Computed values

Crystal; Space group; Case; expt.; Theory; Result
rocksalt rubidium bromide; -; -; shear modulus 6.35 GPa (rock salt, single crystal, 300 K, Hill average of measured single-crystal constants, ultrasonic pulse), Young's modulus 16.71 GPa (NaCl structure, polycrystal, 298 K, Voigt-Reuss-Hill average of single-crystal constants, from single-crystal elastic constants), C11 31 GPa (rock-salt), C12 4.74 GPa; DFT (PBEsol); "hole conductivity effective mass (directional harmonic mean) 1.337 m₀; modulus of rigidity (Hill average) 6.95 GPa; Young's modulus (Voigt–Reuss–Hill average) 17.90 GPa; second-order elastic constant C11 33.68 GPa; second-order elastic constant C12 4.15 GPa"
O3-NaRhO2; R-3m; -; volume 10.75 Å³/atom (diffraction); DFT (PBEsol); volume 11 Å³ per atom
zinc-blende ZnS; F-43m; at 6 GPa; ZnS (sphalerite, F-43m) at ambient pressure: band gap 3.7 eV (0 K); DFT (PBEsol); calculated band gap E_g 2.4 eV
rock-salt NaBr; Fm-3m; at 1.5 GPa; NaBr (Fm-3m) at ambient pressure: volume 26.64 Å³/atom (diffraction); PET-OMAD-S (machine-learned potential); volume 25 Å³ per atom
MgO2Zn; P4/mmm; ε_biax = +2.4% in the (110) plane, all other strains zero; -; rigid-ion Morse (force field); "E_strained − E_unstrained 12.55 meV/atom; avg. in-plane stress (+ = tension) 8.336 GPa"
GaInN4Sc2; Cmmm; -; -; AM05; volume 11 Å³ per atom
C2HfTi; P4/mmm; -; -; PET-OMAD-S (machine-learned potential); "polycrystalline transverse sound velocity 4.144 km/s; Debye characteristic temperature from elastic data 611.6 K"
CaF2; Fm-3m; -; band gap 12.5 eV; hybrid DFT (HSE06); calculated band gap E_g 9.5 eV
CNNbTi; P3m1; -; -; DFT (r2SCAN); volume 11 Å³ per atom
Hg4STe3; P-43m; -; -; PET-OMAD-S (machine-learned potential); E_f -0.1 eV per atom
AlB2-type yttrium diboride; -; at a pressure of 3 GPa; -; DFT (r2SCAN); "density of states within about 0.2 eV of the Fermi energy 0.285 states/eV per atom; Fermi-surface average of v_F 6.514 10⁵ m/s; directionally averaged bare plasma frequency 5.259 eV; intraband plasma energy for polarisation parallel to the basal plane 5.462 eV; Drude plasma frequency for light polarized along c 4.827 eV; direction-averaged resistivity scaling figure of merit (ρ_0λ) 12.04 10⁻¹⁶ Ω m²"
AgPdSn2; P-3m1; using the PdNiSn2 cell parameters; -; DFT (PBEsol); "ρ_0λ within the basal plane 9.181 10⁻¹⁶ Ω m²; ρλ figure of merit for c-axis transport 12.37 10⁻¹⁶ Ω m²"